crystal, space group, system, theory, remark, result, expt.
MnV2O4, Fd-3m, -, revPBE, -, lattice parameter a 8.546 Å, "a = 8.522 Å (cubic spinel, 298 K)"
zinc aluminate spinel, Fd-3m, -, r2SCAN+D3, without LO-TO splitting, highest-frequency Γ mode without LO–TO splitting 789 cm-1, "highest zone-centre phonon 758 cm⁻¹ (single crystal, Raman)"
Y3Sc2Al3O12, Ia-3d, -, HSEsol, -, atomic volume 11 A^3/atom, volume 11.55 Å³/atom (diffraction)
Cu2Sb, P4/nmm, -, LDA, -, formation energy from the elements 0.0 eV per atom, formation enthalpy -11.7 kJ/mol (298 K)
alpha-scandium, -, -, r2SCAN+D3, -, effective isotropic shear modulus μ 38.4 GPa; tensile modulus (isotropic) 94.5 GPa; orientation-averaged Poisson's ratio 0.232; elastic stiffness constant C11 112 GPa; elastic stiffness constant C12 45.0 GPa; elastic stiffness constant C13 21.5 GPa, "shear modulus 29.4 GPa (α, hcp, 300 K), Young's modulus 74.4 GPa (α, 300 K), Poisson's ratio 0.279 (α), C11 99.3 GPa (hcp, single crystal, 298 K), C12 39.7 GPa (hexagonal, single crystal, 298 K), C13 29.4 GPa (single crystal)"
scandium aluminate perovskite, -, -, LAK, -, lattice parameter a 5.246 Å; b lattice parameter 7.249 Å; c-axis lattice parameter 4.955 Å, "a = 5.232, b = 7.205, c = 4.937 Å (283 K, diffraction, on the paper's own axes)"
strontium hydroxide, Pnma, -, r²SCAN, -, formation energy from the elements -2.0 eV per atom, formation enthalpy -959.4 kJ/mol (298 K)
Pb7O4(BO3)Br3, C2/c, on the r2SCAN structure, CAM-B3LYP, -, calculated min. direct gap 5.61 eV, -
Sr2AlNbO6, Fm-3m, -, LDA, "of the electrons alone, at long wavelengths", refractive index 2.15; optical birefringence 0.000, -
hexagonal praseodymium(III) oxide, -, -, HSEsol, -, formation energy from the elements -3.5 eV per atom, "formation enthalpy -1810 kJ/mol (powder, 298.15 K, assessed solution calorimetry)"
bunsenite (nickel oxide), -, -, HSE06+D3, D3 may have made this false; in its own antiferromagnetic order, net magnetic moment μ 0.0 μ_B/atom, -
cubic magnesium stannide, -, -, LAK, -, atomic volume 26 A^3/atom, volume 25.80 Å³/atom (diffraction)
rutile-type chromium dioxide, -, -, GGA-PBEsol, -, formation energy from the elements -2.0 eV per atom, formation enthalpy -598 kJ/mol (298 K)
SnP2S6, R3, on the r2SCAN+rVV10 structure, HSE06, -, calculated electronic band gap 2.2 eV, "band gap 2.3 eV (layered rhombohedral R3, single crystal, UV-Vis-NIR transmission)"
EuTiO3, Pm-3m, -, B3LYP, -, bulk modulus B 186 GPa, "bulk modulus 180.9 GPa (cubic perovskite, powder, 300 K, high-pressure x-ray diffraction)"
zinc phosphorus trisulfide, C2/m, -, HSE06, -, atomic volume 23 A^3/atom, -
Rb2Zn3(SeO3)4, P21/c, -, vdW-DF2, -, lattice parameter a 14.651 Å; b lattice parameter 7.075 Å; c-axis lattice parameter 14.963 Å; unit-cell angle β 93.73 deg, -
jeppeite (potassium hexatitanate), -, -, rev-vdW-DF2, -, formation energy from the elements -3.1 eV per atom, -
rock-salt NbC, Fm-3m, -, revPBE+D3, -, atomic volume 11 A^3/atom, volume 11.16 Å³/atom (diffraction)
copper sulfate, Pnma, -, r2SCAN+rVV10, -, lattice parameter a 8.380 Å; b lattice parameter 6.604 Å; c-axis lattice parameter 4.823 Å, "a = 8.39, b = 6.69, c = 4.83 Å (diffraction, on the paper's own axes)"
ZrGeO4, I41/a, -, BLYP, -, lattice parameter a 4.952 Å; c-axis lattice parameter 10.846 Å, "a = 4.87, c = 10.57 Å (scheelite type)"
CaIrO3, Cmcm, -, r2SCANh, -, lattice parameter a 3.167 Å; b lattice parameter 9.801 Å; c-axis lattice parameter 7.233 Å, "a = 3.147, b = 9.869, c = 7.302 Å (298 K, diffraction, on the paper's own axes)"
NaYbS2, R-3m, -, B3LYP, -, calculated electronic band gap 1.8 eV, "optical gap 2.7 eV (roughly, at an unstated temperature, by optical absorption)"
RbPb2Br5, I4/mcm, -, vdW-DF2, -, lattice parameter a 8.783 Å; c-axis lattice parameter 14.806 Å, "a = 8.43, c = 14.5 Å (K3_4)"
potassium chromate, Pnma, -, RPBE, it relaxed far from the starting structure, clamped-ion dielectric permittivity ε(∞) 2.48, -
orthorhombic terbium manganite, -, -, optB88-vdW, in its own antiferromagnetic order; 4f moments left out, net magnetic moment μ 0.0 μ_B/atom, -
B19 TiPt, Pmma, -, LAK, -, atomic volume 16 A^3/atom, TiPt (Pm-3m): volume 16.26 Å³/atom (diffraction)
wolframite indium niobate, -, -, revPBE+D3, -, formation energy from the elements -2.2 eV per atom, -
rock salt zirconium nitride, Fm-3m, -, RPBE, -, formation energy from the elements -1.5 eV per atom, "formation enthalpy -368.2 kJ/mol (cubic, 298 K)"
LuRh2 Laves phase, -, -, r2SCANh, -, atomic volume 17 A^3/atom, volume 17.04 Å³/atom (diffraction)
CTGS (CTGS), -, -, vdW-DF3-opt2, -, effective isotropic shear modulus μ 37.5 GPa; tensile modulus (isotropic) 101 GPa; orientation-averaged Poisson's ratio 0.345; elastic stiffness constant C11 153 GPa; elastic stiffness constant C12 75.9 GPa; elastic stiffness constant C13 78.1 GPa, "C11 156.4 GPa (296 K, at constant electric field), C12 83.15 GPa (4.2 K, ultrasonic pulse-echo), C13 70.6 GPa (4.2 K, ultrasonic pulse-echo)"
KAg2PS4, I-42m, -, HSE06, -, formation energy from the elements -0.6 eV per atom, -